Compound  Space group  System  Method  Remark  Result  lab value
Al₂CdO₆Sn  P-6m2  -  SCAN  -  density of states within about 0.2 eV of the Fermi level 0.102 states/eV per atom  -
L12 TaIr3  Pm-3m  -  GGA-PBEsol  -  density of states within about 0.2 eV of the Fermi level 0.363 states/eV per atom; mean Fermi velocity 6.063 10⁵ m/s; shear modulus (Hill average) 225.9 GPa; Young's modulus (Hill average) 560.2 GPa; elastic constant C11 581.4 GPa; elastic constant C12 247.7 GPa  -
MoNiSi  F-43m  -  LDA  -  density of states within about 0.2 eV of the Fermi level 1.479 states/eV per atom; mean Fermi velocity 2.010 10⁵ m/s; spin polarisation near the Fermi level 7.13 %; largest spin moment on one atom 0.629 μB  -
Au₂Mn  I4/mmm  -  GGA-PBEsol  -  density of states within about 0.2 eV of the Fermi level 0.332 states/eV per atom; mean Fermi velocity 7.853 10⁵ m/s; spin polarisation near the Fermi level -4.65 %; largest spin moment on one atom 3.897 μB  ordered moment 3.6 μB (powder, for Mn, 0 K, neutron diffraction)
WC-type NNb  -  -1% uniaxial strain along [0001]  GGA-PBE  -  density of states within about 0.2 eV of the Fermi level 0.124 states/eV per atom  -
S₃W  Imma  +2% biaxial strain in the (010) plane  optB88-vdW  -  density of states within about 0.2 eV of the Fermi level 0.587 states/eV per atom  -
Pd5NiGe3  Amm2  +1.2% uniaxial strain along [010]  revTPSS  -  density of states within about 0.2 eV of the Fermi level 0.230 states/eV per atom  -
CeH₆La  R-3m  -1.2% biaxial strain in the (11-20) plane  GGA-PBEsol  doubtful  density of states within about 0.2 eV of the Fermi level 0.893 states/eV per atom  -
B₂Co₂FeNi  Fmm2  -  WC  -  density of states within about 0.2 eV of the Fermi level 1.001 states/eV per atom; spin polarisation near the Fermi level -49.56 %; largest spin moment on one atom 2.049 μB  -
N₃Ta₂Ti  P-6  -  GGA-PBEsol  -  density of states within about 0.2 eV of the Fermi level 0.240 states/eV per atom  -
TaSi3C4  P3m1  -  GGA-PBEsol  -  density of states within about 0.2 eV of the Fermi level 0.300 states/eV per atom  -
Se₄TiW  P-6m2  -  GFN1-xTB (tight binding)  -  density of states within about 0.2 eV of the Fermi level 0.316 states/eV per atom  -
HfN  P6₃mc  -  GGA-PBEsol  -  density of states within about 0.2 eV of the Fermi level 0.705 states/eV per atom; mean Fermi velocity 3.811 10⁵ m/s; shear modulus (Hill average) 40.32 GPa; Young's modulus (Hill average) 113.4 GPa; energy relative to the P63/mmc structure 507.1 meV/atom; Poisson's ratio (Hill average) 0.406  HfN (cubic, Fm-3m): shear modulus 202 GPa, Poisson's ratio 0.25; HfN (rock salt, Fm-3m): Young's modulus 498 GPa (orientation average from single-crystal elastic constants)
PdPtS₂Te₂  Pm  -  optB88-vdW  -  density of states within about 0.2 eV of the Fermi level 0.215 states/eV per atom  -
WPtS2Se2  C2/m  -  r²SCAN+rVV10  -  density of states within about 0.2 eV of the Fermi level 0.448 states/eV per atom  -
Cu₃Pt  C2/m  -1.5% biaxial strain in the (100) plane  GGA-PBEsol  -  density of states within about 0.2 eV of the Fermi level 0.379 states/eV per atom; mean Fermi velocity 6.471 10⁵ m/s; energy relative to the unstrained cell 6.806 meV/atom; mean in-plane stress, positive in tension -5.762 GPa  -